Computed values

| crystal | space group | system | method | calculated Eg [eV] | experiment |
|---|---|---|---|---|---|
| cubic BAs | F-43m | at 6 GPa | HSE | 1.82 | BAs (cubic (zinc blende), F-43m) at ambient pressure: band gap 1.82 eV (single crystal, 300 K, UV-visible absorption) |
| GeSiC2 | R3m | at 10 GPa | HSE | 1.02 | - |
| LaIr | Cmcm | - | GGA-PBEsol | 0.00 | - |
| MgBe2Se2S | Cc | - | HSE | 3.76 | - |